Calculated properties

## orthorhombic tin zinc fluoride (Sn₂ZnF₆) (Immm)
GGA-PBEsol results
cell volume per atom: 15 Å3/atom

## tetragonal Pt-Cu compound Pt₂Cu (I4/mmm)
WC results
DOS within ~0.2 eV of EF: 1.213 states/eV per atom
average vF: 3.499 10⁵ m/s

## α-quartz O₂Si (P3₂21)
SevenNet-0 (machine-learned potential) results
relative energy vs. the C2221 polymorph: 5.45 meV atom⁻¹

## tetragonal Co-Ni compound CoNi (P4/mmm), (001) biaxial strain, ε = +1.5%
MACE-MPA-0 (machine-learned potential) results
strain energy per atom: 3.837 meV atom⁻¹
average in-plane normal stress (+ tensile, − compressive): 3.551 GPa

## trigonal Ge₃SiSn₂ (P3m1), +1.5% biaxial strain in (0001), no Poisson relaxation
PET-OMAD-S (machine-learned potential) results
strain energy per atom: 4.731 meV atom⁻¹
average in-plane normal stress (+ tensile, − compressive): 1.872 GPa

## monoclinic O₄SiSn (P2), (001) biaxial strain, ε = -2%
GGA-PBEsol results
lattice parameter a: 5.637 angstrom
unit cell dimension b: 4.885 angstrom
c-axis length: 9.433 angstrom
ρ: 4.044 g/cm³
mean nearest-neighbour distance: 1.715 angstrom
shortest bond length from O to its first coordination sphere: 1.607 angstrom

## orthorhombic CN₃Ti₄ (Pmmm), +4.5% biaxial strain in (001), no Poisson relaxation
GGA-PBEsol results
mean nearest-neighbour distance: 2.158 angstrom
shortest bond length from Ti to its first coordination sphere: 2.152 angstrom
maximum first-shell Ti–neighbour separation r_max: 2.204 angstrom

## hexagonal tungsten molybdenum selenide (WMo₃Se₈) (P-6m2), [0001], [11-20] shear strain component = +3%
PBE+D3(BJ) results
mean nearest-neighbour distance: 2.526 angstrom
shortest bond length from Mo to its first coordination sphere: 2.524 angstrom
maximum first-shell Mo–neighbour separation r_max: 2.528 angstrom

## CsPbI2Br perovskite (P4/mmm)
r²SCAN results
cell volume per atom: 48 Å3/atom
observed: CsPbI2Br (P21/m): volume 48.16 Å³/atom (295 K, diffraction)

## orthorhombic zirconium hydride (ZrH₄) (Cmcm)
LDA results
theoretical energy gap: 1.2 eV

## rock-salt GeC (Fm-3m)
revTPSS results
remark: doubtful: it includes the strain energy of another functional's geometry
E_f: 1.0 eV per atom

## hexagonal AlC₄SiZr₆ (P-6m2)
PET-MAD-S 1.6 (machine-learned potential) results
wavenumber of the lowest-lying optical phonon at the Brillouin zone centre (negative if imaginary): 56.92 cm-1

## tetragonal titanium iron tin carbide (Ti₂Fe₄SnC) (P4/mmm), (100) biaxial strain, ε = -2.4%
r²SCAN results
cell volume per atom: 11 Å3/atom

## trigonal CN₂VZr₂ (P3m1)
GGA-PBE results
(ρλ)_c: 17.74 10⁻¹⁶ Ω m²

## orthorhombic cadmium mercury zinc sulfide (CdHg₂Zn₂S₅) (Imm2), (010) biaxial strain, ε = +1.5%
GGA-PBE results
harmonic average of the effective mass of holes over crystal directions: 0.198 m₀
strain energy per atom: 2.852 meV atom⁻¹
average in-plane normal stress (+ tensile, − compressive): 1.377 GPa

## trigonal Ge₃Si₅ (P3m1)
GW (G0W0@PBE) results
theoretical direct gap Eg,dir: 0.919 eV

## ZrSe2 (P42/nmc)
SevenNet-l3i5 (machine-learned potential) results
cell volume per atom: 24 Å3/atom

## monoclinic scandium aluminum oxide (Sc₃AlO₆) (Cm), constrained to the Ga₃AlO₆ lattice
GGA-PBE results
remark: doubtful
harmonic average of the effective mass of holes over crystal directions: 2.362 m₀

## LiSe (P63/mmc)
GW (G0W0@PBE) results
remark: doubtful: the k-mesh, or the interpolation on it, may be too coarse
theoretical direct gap Eg,dir: 1.095 eV

## Sc2InGaSe6 (R3), +2% biaxial strain in the (0001) plane
GGA-PBE results
remark: doubtful: the gap is so narrow that the bands may be inverted
harmonic average of the effective mass of holes over crystal directions: 0.606 m₀

## rock-salt NV (Fm-3m)
GGA-PBE results
cell volume per atom: 9 Å3/atom
observed: volume 8.79 Å³/atom (diffraction)

## monoclinic zirconium niobium oxide (ZrNbO₄) (P2₁)
TPSS results
remark: doubtful: it includes the strain energy of another functional's geometry
E_f: -3.0 eV per atom

## orthorhombic lithium niobium oxide (LiNbO₃) (Pna2₁), (001) biaxial strain, ε = +1.2%
MACE-MPA-0+D3(BJ) (machine-learned potential) results
cell volume per atom: 11 Å3/atom
observed: unstrained LiNbO3 (R3c): volume 10.62 Å³/atom (diffraction)

## monoclinic Co-Au-Ag compound CoAu₂Ag (C2/m), ε = +1.6% along [100], all other strain components zero
PET-OMat-S (machine-learned potential) results
strain energy per atom: 2.055 meV atom⁻¹
longitudinal stress in uniaxial tension (+) or compression (−): 2.427 GPa